First-principles data

crystal, symmetry, case, functional, result, lab value
ZrSn2, Fddd, -, "the bands' velocities (r2SCAN, with PBEsol's spin-orbit correction)", "plasma frequency (r2SCAN, with any SOC correction) 4.62 eV", -
tetragonal BaO2, I4/mmm, -, "PBEsol, with HSE06's band energies", "acoustic-phonon resistivity share ρ_ac/ρ for electrons (nearest 5%) 5 %; momentum relaxation time τ_m of electrons 9 fs; mobility of electrons along the most favourable axis, calculated with full matrix elements 35 cm2/V·s; magnitude of the Seebeck coefficient at an electron concentration of 10¹⁸ cm⁻³ in that model 390 μV/K; m*_DOS (electrons, HSE06 bands) 0.65 m_e; electron mobility perpendicular to the c axis in a tetragonal, trigonal or hexagonal crystal 35 cm2/V·s", -
Ga₂Se₂S, Imm2, (130) surface plane, r2SCAN+rVV10, surface energy 0.5 J/m2, -
Tc2Ge, Pnma, -, DFT (PBEsol), formation enthalpy 0.0 eV per atom, -
CaMn2Ge2, I4/mmm, -, DFT (r2SCAN), formation enthalpy -0.5 eV per atom, -
Pd₆AgTbO₈, Pm3̄, -, hybrid DFT (HSE06), highest principal lattice thermal conductivity at room temperature from the Peierls–Boltzmann equation with the HSE06 hybrid functional 13.31 W/m-K; increase in lattice thermal conductivity on isotopic purification at room temperature (HSE06) 4.1 %, -
tetragonal SiS2, I-42d, -, B3LYP, volume 24 Å³/atom, volume 21.34 Å³/atom (diffraction)
Th₅C, R3̄m, -, DFT (r2SCAN), intraband plasma energy at the r2SCAN level 4.78 eV; ρ(300 K) for 8 nm × 8 nm wire from r2SCAN 44.4 μΩ cm; Ziman resistivity ρ_e-ph at T = 77 K (r²SCAN) 8.10 μΩ cm; Drude relaxation time at room temperature (r2SCAN) 5.5 fs; temperature coefficient of the phonon-limited resistivity at room temperature 0.352 % per K; ρ_max/ρ_min over crystal directions in r2SCAN 1.46, -